β-InSe (space group P6_3/mmc), uniaxially strained by +2% along [1-100], zero transverse strain | DD-r²SCANH | calculated smallest direct gap 1.460 eV; vs experiment: InSe (P63/mmc): band gap 1.34 eV (as the energy of the lowest free exciton, at 17 K, by optical absorption, on a single crystal)
Cd3InAlS6 (space group R3m), on the lattice of Zn3InAlS6 | evGW0@r²SCAN | calculated smallest direct gap 0.935 eV
MgAg2TiS4 (space group I-42m) | vdW-DF2 | calculated smallest direct gap 1.505 eV
ScGaAlN3 (space group Imm2), at 2.5 GPa | GW (G0W0 from r²SCAN) | calculated smallest direct gap 3.573 eV